Ga2Ge2O7 in C2/c by DFT-LDA => mean atomic volume 11.6 Å³/atom
C10H10Cl2CdN6O2 in P-1, biaxially strained by +2.4% in the (001) plane, cell otherwise fixed by r2SCAN+D3(BJ) (remark: doubtful) => mh* (harmonic average over directions) 2.515 m_e
HfReSe3Te in Pm by HSE06 hybrid DFT => calculated energy band gap 0.00 eV
Fe4Co8Al3Si in Pm-3m by PET-OMat-S (machine-learned potential) => mean atomic volume 11.4 Å³/atom
magnesium telluride (MgTe) in P42/mnm, uniaxial ε_[100] = +1%, ε⊥ = 0 by TASK => onset energy of strong light absorption (abs. coeff. 10/μm) 5.327 eV, reflectance at 589 nm 11.35 %, real refractive index (589 nm) 2.016, extinction coefficient k at 589 nm 0.000, real refractive index (193 nm) 2.807, extinction coefficient k at 193 nm 1.832
CoNi2 in C2/m by PBEsol+SOC => magnetic moment 0.96 μ_B/atom
Au6InSb in Pmm2 by DFT-LDA (remark: doubtful: the k-mesh, or the interpolation on it, may be too coarse) => density of states N(E) averaged over approximately EF ± 0.2 eV 0.314 states/eV per atom
CaFeTeO6 in P312, up-up-down spin configuration by DFT (PBEsol) => average nearest-neighbor distance ⟨dNN⟩ 1.939 angstrom
Al2ZrO5 in Cmcm by MACE-MPA-0 (machine-learned potential) => B0 153 GPa
Mn2IrO4 in P2/m by HSE06 hybrid DFT => magnetic moment 1.29 μ_B/atom
ordered Hg0.5Cd0.5Se0.5Te0.5 in P3m1, uniaxial ε_[1-100] = +2.4%, ε⊥ = 0 by PET-MAD-S 1.6 (machine-learned potential) => strain energy per atom 3.106 meV per atom, applied uniaxial stress (σ > 0 for tension) 1.315 GPa
zinc telluride (ZnTe) in P6422, -2.4% equibiaxial strain in (11-20) by PET-MAD-S 1.6 (machine-learned potential) => mean atomic volume 25.2 Å³/atom; vs experimental value: unstrained ZnTe (F-43m): volume = 28.08 Å³/atom (diffraction)
Ti6Ge2Si in P-62m by WC => mean atomic volume 15.8 Å³/atom
MoIrSi in Pnma by PET-OMat-S (machine-learned potential) => formation enthalpy -0.53 eV atom⁻¹
Pb2TiSnO6 in P4/mmm by TASK (remark: doubtful) => average electron effective mass 0.83 m_e
Sc2VAlO6 in R3 by AM05 (remark: doubtful: it includes the strain energy of another functional's geometry) => formation enthalpy -3.07 eV atom⁻¹